When famatinite Cu3SbS4 (I-42m) (+1.6% uniaxial strain along [110]) is calculated with PBEsol, the atomic volume is 19.1 Å3/atom. Measurements on unstrained Cu3SbS4 (I-42m) find a volume of 19.55 Å³/atom (diffraction).